First-principles data

Experimentally, Ge (Fd-3m) has a shear modulus of 53 GPa, a Young's modulus of 130 GPa, a C11 of 129 GPa (cubic, single crystal, 298 K), a C12 of 48.3 GPa (diamond, 300 K), a C44 of 67.3 GPa (single crystal, 298 K) and a Poisson's ratio of 0.28. Calculations on diamond-cubic Ge in Fd-3m with PBE yield an arithmetic mean of the Voigt and Reuss shear moduli of 44.20 GPa, a VRH Young's modulus of 106.5 GPa, a C11 of 104.5 GPa, a C12 of 37.84 GPa, a C44 of 53.39 GPa and a Poisson's ratio (Voigt–Reuss–Hill average) of 0.204.
Calculations on SrBiSbO₆ in P312 with HSEsol yield a computed min. direct gap of 3.304 eV.
Calculations on a sheet of MoSe2 (+3% biaxial strain in its plane) with PBE yield a work function φ of 5.29 eV.
With LAK, we obtain for ordered Zr₅Al₀.₅Ga₀.₅Pb₃ in P-31m (remark: doubtful: it includes the strain energy of another functional's geometry) a formation enthalpy of -0.33 eV/atom.
With HSE06@PBE, we obtain for a sheet of SnSSe (remark: doubtful) an electron affinity (EA) of 5.12 eV.
With SevenNet-l3i5 (machine-learned potential), we obtain for CsLiWO4 in F-43m a longitudinal sound speed in the polycrystalline material of 3.384 km s⁻¹, a v_t (polycrystal) of 1.665 km s⁻¹ and a Debye temperature from elastic constants of 196.1 K.
With PBEsol, we obtain for TlAl2CAs in P4mm (+3% biaxial strain in the (001) plane) a mean atomic volume of 20.7 Å³ per atom.
Experimentally, Co (Fm-3m) has a bulk modulus of 187 GPa (fcc). Calculations on fcc Co with r2SCAN yield a B_0 of 217 GPa.
With PBE, we obtain for Pt₃NiGe₂Si₂ in Pm a density of states N(E) averaged over approximately E_F ± 0.2 eV of 0.282 states/eV per atom.
With LDA, we obtain for Ge₂BiSbSe₅ in R3m a mean atomic volume of 24.6 Å³ per atom.
Calculations on Ti₃SiO₄ in Imm2 with vdW-DF-cx (remark: doubtful: it includes the strain energy of another functional's geometry) yield a formation enthalpy of -2.27 eV/atom.
With PBEsol, we obtain for BaFe₂SnO₆ (barium iron tin oxide) in P4/mmm (at 1.5 GPa) an a-axis length of 3.831 Å, a c-axis length of 7.592 Å, a D_calc of 6.911 g/cm³, an avg. NN distance r_NN of 2.050 Å and a mean Ba-site bond distance (CN = 12) of 2.758 Å.
Calculations on WMo3Te8 in Pmm2 with HSE06@PBE yield a computed VBM–CBM gap of 1.12 eV.
Calculations on InAlSb2 in R3m (on the lattice of GaAlSb2) with PBEsol yield an avg. NN distance r_NN of 2.624 Å and a mean In-site bond distance (CN = 4) of 2.710 Å.
With PBEsol, we obtain for Li3Zn in I4/mmm (remark: without LO-TO splitting) a highest Γ-point phonon frequency of 402 cm-1.
Measurements on Li2La2Ti3O10 (I4/mmm) at ambient pressure find a = 3.83, c = 26.56 Å (powder X-ray diffraction). Calculations on Li2La2Ti3O10 in I4/mmm (at 8 GPa) with PBEsol yield an a-axis length of 3.816 Å, a c-axis length of 24.82 Å, a D_calc of 5.470 g/cm³, an avg. NN distance r_NN of 1.949 Å, a d_min(Li–first shell) of 1.950 Å and a first-shell Li bond distance (max.) of 1.950 Å.
With HSE06@PBE, we obtain for InAlO₃ (indium aluminum oxide) in R3m a computed VBM–CBM gap of 2.01 eV.
With LDA, we obtain for ordered TlCuCl₁.₅Br₁.₅ in Cm a computed VBM–CBM gap of 0.00 eV.
With PBE, we obtain for CoNi₃B₂ (cobalt nickel boride) in Fmm2 (-3% uniaxial strain along [001]) an a-axis length of 4.275 Å, a lattice constant b of 7.103 Å, a c-axis length of 6.832 Å, a D_calc of 8.217 g/cm³, an avg. NN distance r_NN of 2.107 Å and a d_min(Co–first shell) of 2.137 Å.
Calculations on SiGe in Cm with PET-OMat-S (machine-learned potential) yield a mean atomic volume of 21.9 Å³ per atom.
Calculations on beta-quartz SiO₂ (-0.75% uniaxial strain along [0001]) with PET-MAD-S 1.6 (machine-learned potential) yield an elastic strain energy of 0.214 meV/atom and a σ (uniaxial, tension positive) of -0.693 GPa.
With LDA, we obtain for PaBr4 in I41/amd a computed VBM–CBM gap of 0.00 eV.
Calculations on CoMnCS in Pmn2₁ with PBEsol yield a density of states N(E) averaged over approximately E_F ± 0.2 eV of 0.599 states/eV per atom.
Experimentally, SnSe (α, Pnma) has a shear modulus of 16 GPa, a Young's modulus of 39 GPa and a Poisson's ratio of 0.22. Calculations on NaCl-type SnSe with PBE yield an arithmetic mean of the Voigt and Reuss shear moduli of 28.66 GPa, a VRH Young's modulus of 71.79 GPa, a C11 of 122.4 GPa, a C12 of 11.29 GPa, a C44 of 17.78 GPa and a Poisson's ratio (Voigt–Reuss–Hill average) of 0.253.